Computed values

1. Ge2Bi3SbTe8, sheet, -3% biaxial strain in its plane: HSE06@PBE calculated minimum direct energy gap 1.246 eV
2. lead hafnium titanium oxide (Pb2HfTiO6) (P4/mmm): r²SCAN calculated minimum direct energy gap 2.031 eV
3. SrTiO2Se (Pmm2): HSE03 calculated minimum direct energy gap 2.069 eV
4. lithium indate (LiInO2) (P4/nmm), +0.75% biaxial strain in the (001) plane: HSE06@PBE calculated minimum direct energy gap 2.692 eV
5. Li2Cu2NCl (Immm): GGA-PBEsol calculated minimum direct energy gap 1.732 eV
6. ZrSi2O6 (C222), -1% uniaxial strain along [010]: GGA-PBEsol calculated minimum direct energy gap 5.281 eV
7. potassium strontium tin bromide (K2SrSnBr6) (P4/m), at 4 GPa: HSE06@PBE calculated minimum direct energy gap 2.004 eV
8. aluminum indium oxide (AlInO3) (R-3c), +2% biaxial strain in the (0001) plane: PBE+D4 calculated minimum direct energy gap 1.650 eV
9. strontium cadmium arsenide (SrCd2As2) (P-3m1): GLLB-SC calculated minimum direct energy gap 0.871 eV
10. fluorite-type magnesium difluoride (Fm-3m): GW (G₀W₀@PBE) calculated minimum direct energy gap 11.06 eV; vs experiment: MgF2 (P42/mnm): band gap 12.4 eV (reflectance)
11. HfCl4 (P2/c): LDA calculated minimum direct energy gap 3.616 eV
12. tungsten(VI) sulfide (WS3) (P-42_1m), at 1 GPa: HSE06 calculated minimum direct energy gap 1.533 eV
13. indium aluminum oxide (InAl3O6) (R3): GGA-PBEsol calculated minimum direct energy gap 3.720 eV
14. InGaO3 (R-3), +1% biaxial strain in the (0001) plane: GGA-PBEsol calculated minimum direct energy gap 1.790 eV; vs experiment: unstrained InGaO3 (β-Ga2O3 type, C2/m): band gap 3.3 eV (approximate)
15. B2PN (P-4m2): HSE06 calculated minimum direct energy gap 1.396 eV
16. silicon(IV) selenide (SiSe2) (Ibam), -0.75% biaxial strain in the (100) plane: HSE06@PBE calculated minimum direct energy gap 2.650 eV